| crystal | space group | system | functional | remark | result | lab value |
|---|---|---|---|---|---|---|
| zinc-blende BeS | F-43m | bromine substituting for sulfur (Br$_\text{S}$), dopant: Br, 6.25% | DFT-r2SCAN | - | cell length a 4.893 Å; mean distance between the dopant and its 4 nearest neighbours 2.407 Å; ΔV/V (per-atom volumes) 1.489 % | - |
| As$_{2}$Ba$_{3}$BiNa$_{3}$ | - | (10-10) film, ≈7-Å-thick layer with the outermost Ba substituted by Ca, indices in the ordered crystal's lattice basis | HISS | - | ionisation energy 3.2 eV | - |
| scheelite-type CaMoO$_{4}$ | - | sulfur substituting for oxygen (S$_\text{O}$), 1 out of 16 | DFT (LDA) | - | calculated widest band gap in the vicinity of the Fermi level 2.312 eV; calculated ε(lowest unoccupied) − ε(highest occupied) 2.312 eV | undoped CaMoO4 (I41/a): band gap 4.76 eV (single crystal, optical absorption edge) |
| Cl$_{6}$LaNa$_{3}$ | R-3 | - | DFT-PBEsol | - | bulk modulus K 20 GPa | - |
| BiMnSe3 | P21/m | - | DFT-PBEsol | - | DOS near E$_{F}$ (about ±0.2 eV) 0.566 states/eV per atom; electron spin polarization in an energy window around E$_{F}$ -6.48 %; G$_{H}$ 12.69 GPa; modulus of elasticity (Hill average) 34.52 GPa; maximum site-projected spin moment 2.929 Bohr magnetons; ν$_{H}$ 0.360 | - |
| Ba4AsBr5 | Immm | - | r2SCAN+rVV10 | - | average electron effective mass 0.48 mₑ | - |
| B$_{2}$La$_{3}$Rh$_{9}$Sb | P-3m1 | - | DFT-HSE06 | - | DOS near E$_{F}$ (about ±0.4 eV) 0.458 states/eV per atom | - |
| V3Co | Pm-3n | - | DFT (LDA) | - | DOS near E$_{F}$ (about ±0.4 eV) 1.071 states/eV per atom | - |
| Ni2In-type CoGeMn | - | gold substituting for manganese (Au$_\text{Mn}$), 1 out of 12 | DFT-r2SCAN | - | cell length a 4.079 Å; unit cell dimension c 5.351 Å; mean distance between the dopant and its 14 nearest neighbours 2.734 Å; ΔV/V (per-atom volumes) 1.031 % | - |
| Cl$_{2}$HgO$_{2}$PbSn | Cm | - | DFT-r2SCAN | doubtful: the cell and its end members may not have kept one structure | alloy formation enthalpy from the C2/m parent compounds Pb$_{2}$HgO$_{2}$Cl$_{2}$ and Sn$_{2}$HgO$_{2}$Cl$_{2}$ -4.075 meV per atom | - |
| CsCOF3 | P21/c | - | DFT-HSE06 | - | formation energy -2.1 eV/atom | - |
| ZnSnAsSb | Cc | (010) surface, 4.3 Å film | DFT-HSE06 | - | surface energy γ 0.4 J/m² | - |
| Mg$_{2}$Ni$_{3}$P | P6$_{3}$/mmc | (10-10) surface, 12.7-Å-thick slab | DFT-PBEsol | - | work function 4.1 eV | - |
| ordered W$_{0.5}$Mo$_{0.5}$S$_{2}$ | - | neutral molybdenum vacancy (V$_\text{Mo}$) in a sheet, 24-site supercell | SCAN+rVV10 | - | electron affinity χ 5.7 eV | - |
| AlCoNiPt | R3m | (11-20) surface, 4.0-Å-thick slab | DFT-r2SCAN | doubtful: it includes the strain energy of another functional's geometry | surface energy γ 1.8 J/m² | - |
| Bi$_{2}$Mg$_{2}$Sr | P-1 | sodium substituting for strontium (Na$_\text{Sr}$), 1 out of 5 | DFT-HSE06 | doubtful: it includes the strain energy of another functional's geometry | energy of substitution 1.6 eV | - |